Simulation summary

Compound  Symmetry  Case  Functional  Remark  Result  experiment
Ag1 Ca1 La1 Te3 (1 1 0) surface  P2_1/m  thickness t = 7.7 Å  DFT-PBEsol  -  average nearest-neighbor distance ⟨d_NN⟩ 2.897 Å; film thickness measured between the outermost atomic centers 6.900 Å; shortest interatomic contact 2.705 Å  -
Cr1 Ge1 (10-10) surface  P6/mmm  thickness t = 14.3 Å  PET-OMat-S (machine-learned potential)  -  surface energy γ 1.65 J m-2  -
Co2Ni3  I4/mmm  (110) surface, 3.4 Å film  DFT-PBEsol  -  surface energy γ 2.74 J m-2  -
CrMnFeNi5  Immm  -  MEAM (force field)  -  transverse acoustic velocity v_T in polycrystalline form 2.857 km s⁻¹; Debye temperature Θ_D from the average sound velocity 424.1 K  -
Co4 Cu1  P-6m2  -  EAM (force field)  -  G_VRH 64.58 GPa; aggregate Young's modulus Y (VRH) 171.8 GPa; elastic stiffness coefficient c11 254.1 GPa; elastic stiffness coefficient c12 143.5 GPa; elastic stiffness coefficient c13 101.5 GPa; elastic stiffness coefficient c33 318.2 GPa  -
Co1 Sn1 Ti1 (0 1 0) surface  Pnma  thickness t = 8.1 Å  SevenNet-l3i5 (machine-learned potential)  -  surface energy γ 1.48 J m-2  -
Co1 H3 Lu1 (1 0 0) surface  Cmcm  thickness t = 3.5 Å  DFT-PBEsol  -  surface energy γ 1.53 J m-2  -
Ga6PAs2Sb3  Cm  neutral Sb-on-As antisite (site 2 of 2), 36-atom cell, from the pure elements  GAM  doubtful: it includes the strain energy of another functional's geometry  E_f 0.75 eV  -
stannite Cu2CdGeSe4  I-42m  substitutional Ca on the Cu site (CaCu), 1 out of 8  DFT-r2SCAN  -  cell parameter a 5.840 Å; cell length c 11.33 Å; mean dopant–neighbour distance over the 4 closest atoms 2.776 Å; ΔV/V (per-atom volumes) 4.585 %  -
Pt5 Pu1  F-43m  substitutional Au on the Pt site (AuPt) (6-fold site), 1 out of 20  DFT (LDA)  not the ground state  density of electronic states g(E) within roughly 0.4 eV on either side of the Fermi level 1.760 states/eV per atom; DOS spin polarization near E_F 63.75 %; largest atomic spin magnetic moment 4.398 μB  -
Al3 Ta2 (1 0 0) surface  Fdd2  thickness t = 4.6 Å  r2SCAN+SOC  doubtful: it includes the strain energy of another functional's geometry  surface energy γ 1.82 J m-2  -
Ge1 N2 Sr1 (0 0 1) surface  P2_1/c  thickness t = 5.2 Å  DFT-PBEsol  -  surface energy γ 1.21 J m-2  -
Pt1 Si2  Pnnm  substitutional Ga on the Si site (GaSi), 1 out of 16  DFT-PBEsol  -  density of electronic states g(E) within roughly 0.4 eV on either side of the Fermi level 0.337 states/eV per atom  -
Sc3GaO6  Cmc21  neutral O vacancy (site 3 of 4), 40-atom cell  DFT-HSE06  -  calculated widest gap in the density of states around E_F 3.595 eV; calculated HOMO-LUMO gap 1.873 eV  -
Cu1 La3 S7 Sn1  P6_3  substitutional Ag on the Cu site (AgCu), 1 out of 4  DFT-PBEsol  -  substitution energy E_sub 0.38 eV  -
NaTi5Se8  C2/m  neutral Se interstitial, 28-atom cell  GFN1-xTB (tight binding)  -  density of electronic states g(E) within roughly 0.4 eV on either side of the Fermi level 2.306 states/eV per atom  -
BaIn2O4  I41/amd  F substituting for O, 1 in 16  DFT-PBEsol  -  calculated widest gap in the density of states around E_F 1.401 eV; calculated HOMO-LUMO gap 0.000 eV  undoped BaIn2O4 (monoclinic, P21/c): band gap 2.8 eV (powder, diffuse reflectance)
Lu2 O7 Si2  C2/m  substitutional Re on the Si site (ReSi), 1 out of 6  DFT-r2SCAN  -  M_tot per cell 1 μB  -
Ca1 Mg6 O8 V1  P4/mmm  neutral vacancy on the O sublattice (v_O) (next to 5 Mg and 1 V), supercell of 32 atoms  SCAN+rVV10  -  calculated widest gap in the density of states around E_F 1.440 eV; calculated HOMO-LUMO gap 1.237 eV  -
InBiS  C2/m  sheet, 2 layers  r2SCAN+D3(BJ)+SOC  -  m_h* (harmonic average over directions) 0.207 m_e  -
Cd2 Mg2 S3 Te1  P3m1  substitutional Sb on the Te site (SbTe), 1 out of 4  r2SCAN+rVV10  -  substitution energy E_sub 1.43 eV  -
S5 Se5 Sn4 Ti1  -  neutral S antisite on the Se site (SSe) (site 5 of 5) in a sheet, supercell of 30 atoms  HISS  -  E_vac − E_VBM 6.98 eV  -
C1 Co4 Fe2 Ge2  I4/mmm  -  PET-OMat-S (machine-learned potential)  -  average volume per atom 10.6 Å^3/atom  -
D019 Mg3Y  P63/mmc  Al substituting for Mg, 1 in 18  DFT-HSE06  -  substitution energy E_sub -0.53 eV  -